Na2NBr [P-6m2], O_N defect, 1 in every 8 substituted; LDA; density of states within about 0.4 eV of the Fermi level: 0.315 states/eV per atom
HfTiGe2O8 [I-4m2]; SevenNet-l3i5 (machine-learned potential); volume: 11.3 Å³ per atom
Al4As3P [P-43m]; LDA; mean electron effective mass: 0.30 electron masses
BiSc2InN4 [P4/mmm]; PBEsol; density of states within about 0.4 eV of the Fermi level: 0.139 states/eV per atom
B20 MnSi [P213], (001) surface, 6.8 Å film; PBEsol; net magnetic moment: 0.87 μB per atom
AuAg3 [P63/mmc], (0001) surface, 7.2 Å thick film; PET-OMAD-S (machine-learned potential); surface energy: 0.98 J/m²
BaO2 (barium peroxide) [Immm], Li_i (q = 0) defect, biaxially strained by -1.6% in the (100) plane, supercell of 24 atoms, oxygen-rich; PBE (remark: doubtful: it includes the strain energy of another functional's geometry); formation energy: 1.72 eV
TiNbRu2 [P4/mmm]; PBEsol; elastic constant C13: 195.6 GPa; elastic constant C33: 342.8 GPa; elastic constant C44: 92.94 GPa
CdCl2-type nickel chloride, 2D sheet, thickness of 4 layers; LDA; net magnetic moment: 0.67 μB per atom
HfSe2 (hafnium diselenide), V_Hf (q = 0) defect in a sheet, 36-atom supercell; HSE06 (remark: doubtful: a hybrid seldom loses a moment, so this one has probably kept a false state from its start); calculated widest gap near the Fermi level: 1.140 eV; calculated gap between filled and empty levels: 0.000 eV; net spin moment of the cell: 0.000 μB; largest spin moment on one atom: 0.000 μB
Pt2Cu2TeS3 [I4/mmm]; r2SCAN; volume: 16.7 Å³ per atom
β-germanium nitride, (0001) surface, 7.7 Å thick film; HSE06@PBE; ionization potential: 6.79 eV
Zr2Ta5C7 [C2/m], F_C defect (site 3 of 4), 1 in every 21 substituted; r2SCAN; substitution energy: -2.49 eV
InGa2Se2S [Cm]; r2SCAN+rVV10; calculated smallest direct gap: 1.213 eV
L12 tantalum trialuminide, Au_Al defect, 1 in every 24 substituted; PBE; substitution energy: -0.82 eV
WC-type MoN [P-6m2], (11-20) surface, 12.8 Å film; LDA; density of states within about 0.2 eV of the Fermi level: 0.586 states/eV per atom
hexagonal molybdenum ditelluride, 2D sheet, thickness of 4 layers; LDA; electron affinity: 4.25 eV [measured: MoTe2 (P63/mmc): electron affinity 4.14 eV (film, 5.6 nm, UPS valence edge combined with the Tauc gap)]
CrSi2 (chromium disilicide) [P6422]; PBE; lattice constant a: 4.405 Å; lattice constant c: 6.361 Å; density: 5.042 g/cm³; mean distance to the nearest neighbour: 2.471 Å; shortest distance between two atoms: 2.470 Å [measured: a = 4.42, c = 6.35 Å (C40), density 5 g/cm³ (hexagonal, theoretical density)]
SrCu2Sb2 [P4/nmm], (100) surface, 9.0 Å thick film; r2SCAN; surface energy: 0.66 J/m²
CaPd2As2 [I4/mmm], (100) surface, 4.3 Å thick film; r2SCAN; work function: 4.18 eV
Cd4S3Te [R-3m], (11-20) surface, 5.8 Å thick film; r2SCAN; work function: 5.01 eV
Ni2GeSi [P21/m]; WC; calculated band gap: 0.00 eV
ZrGeO4 (zirconium germanate) [I-4m2], (100) surface, 7.6 Å thick film; HSE06; electron affinity: 3.31 eV
NbMo2WSe8 [Pmm2]; RPBE; density of states within about 0.4 eV of the Fermi level: 0.276 states/eV per atom
hexagonal La2O3 [P-3m1], under -1% of biaxial strain in the (0001) plane; PBEsol; lattice constant a: 3.866 Å; lattice constant c: 6.131 Å [measured: unstrained La2O3 (hexagonal, P-3m1): a = 3.938, c = 6.136 Å]
Mo2GeSi3 [Amm2], (010) surface, 4.6 Å thick film; r2SCAN; density of states within about 0.2 eV of the Fermi level: 0.579 states/eV per atom
PVO4 [I-4]; PET-OMat-S (machine-learned potential) (remark: without LO-TO splitting); highest zone-center phonon frequency: 992 cm⁻¹
CoSnO3 (cobalt metastannate) [R-3]; PBEsol (remark: doubtful); density of states within about 0.4 eV of the Fermi level: 0.586 states/eV per atom; spin polarisation near the Fermi level: -98.32 %
rock-salt LaSb [Fm-3m]; r2SCAN; density of states within about 0.2 eV of the Fermi level: 0.090 states/eV per atom
Al2SeS [R3m], 2D sheet, thickness of 4 layers; r2SCAN+D3(BJ) (remark: doubtful); electron affinity: 4.13 eV
ZrAl3 (zirconium trialuminide) [C2/m], B_i (q = 0) defect, 32-atom cell, Al-rich growth conditions; PBE; formation energy: 1.52 eV
InScAl4N6 [P3m1], neutral N vacancy (site 5 of 6), 36-atom cell; PBEsol; mean outward shift of the defect site's first shell of neighbours: -0.067 Å; largest shift of a host atom: 0.079 Å